Computed values

When β-Ge₃N₄ is calculated with HSE06@PBE, the calculated direct band gap is 3.611 eV. When SnMg₂SiN₄(100) in I4̄ (11.8 Å slab) is calculated with HSE06 hybrid DFT, the calculated direct band gap is 0.582 eV. In experiments on bulk SiO2 (P42/mnm), the optical gap is 8.75 eV (single crystal, 290 K, optical absorption threshold). We ran PBE0@PBE on a (001)-oriented surface of moganite (SiO₂) in C2/c (10.3 Å slab) and found that its calculated direct band gap is 4.737 eV. When Pb₃SSe₂(001) in Immm (13.0 Å slab) is calculated with r2SCAN meta-GGA, the calculated direct band gap is 1.244 eV. We ran optB88-vdW on Mo₂S₃Se in P2₁/m and found that its calculated direct band gap is 1.390 eV. We ran r2SCAN meta-GGA on tetragonal GeS₂ in I4̄2d and found that its calculated direct band gap is 3.113 eV. Experimentally, bulk SrS (NaCl structure, Fm-3m) has a smallest direct gap of 4.83 eV (2 K, at X). We ran HSE06@PBE on the (110) surface of rock-salt SrS in Fm-3m (16.9 Å film) and found that its calculated direct band gap is 3.167 eV. We ran HSE06@PBE on monoclinic Li₂SO₄(100) (8.1 Å slab) and found that its calculated direct band gap is 7.541 eV. We ran DFT (PBEsol) on the (11-20) surface of BaSrO2 in R-3m (9.6 Å film) and found that its calculated direct band gap is 1.514 eV. When a 2D sheet of 1T-PtSe₂ (number of layers: 2) is calculated with vdW-DF-cx, the calculated direct band gap is 0.758 eV. When bulk C (Fd-3m) is measured, the smallest direct gap is 7.3 eV (ultraviolet reflectance with Kramers-Kronig analysis). When a (0001)-oriented surface of hexagonal diamond (C) (H-terminated 8.3 Å slab) is calculated with HSE06@PBE, the calculated direct band gap is 3.231 eV. When La2O3 (C-form, Ia-3) is measured, the optical gap is 5.6 eV (film, onset of strong absorption, UV absorption edge). We ran HSE06@PBE on A-La₂O₃ and found that its calculated direct band gap is 5.903 eV. When SnPbSe₂(100) in P4/nmm (4.3 Å slab) is calculated with HSE06 hybrid DFT, the calculated direct band gap is 2.002 eV. Experimentally, bulk GeO2 (hexagonal, quartz type, P3121) has a band gap of 6.6 eV. When the (0001) surface of alpha-quartz GeO2 in P3221 (7.6 Å film) is calculated with DFT (PBEsol), the calculated direct band gap is 2.850 eV. When bulk GaAs (F-43m) is measured, the band gap is 1.43 eV (bulk). We ran HSE06@PBE on GaAs(110) (12.1 Å slab) and found that its calculated direct band gap is 1.631 eV. We ran DFT-LDA on a sheet of GeSb2Te4 in R3m (1 layer) and found that its calculated direct band gap is 0.541 eV. We ran DFT-LDA on ZnCd₂SeTe₂(010) in Imm2 (4.4 Å slab) and found that its calculated direct band gap is 1.399 eV. In experiments on AlGaO3 (alloy, R-3c), the band gap is 6.45 eV (film, XPS energy-loss onset). We ran HSE06@PBE on AlGaO₃ in R3̄ and found that its calculated direct band gap is 5.955 eV. When a thin (101̄0)-oriented layer of GaSb (ca. 11 Å thick, outermost antimony exchanged for phosphorus) is calculated with HSE06@PBE, the calculated direct band gap is 0.916 eV. Measurements on bulk AlP (F-43m) find a smallest direct gap of 3.62 eV (experimental value from Madelung's handbook). We ran r2SCAN meta-GGA on zincblende AlP(110) in F4̄3m (15.5 Å slab) and found that its calculated direct band gap is 1.944 eV. When the (0001) surface of 4H-Ge in P63/mmc (13.1 Å film, hydrogen-capped) is calculated with HSEsol, the calculated direct band gap is 0.870 eV. As measured, bulk TiZrO4 (alloy, Pbcn) has a band gap of 3.65 eV (diffuse reflectance at room temperature). We ran HSE06 hybrid DFT on TiZrO₄(100) in Pmma (9.7 Å slab) and found that its calculated direct band gap is 4.250 eV. When GaAlAs₂ in P4̄m2 is calculated with HSE06@PBE, the calculated direct band gap is 1.575 eV. When SbPO4 in P21/m is calculated with HSE06@PBE, the calculated direct band gap is 5.106 eV.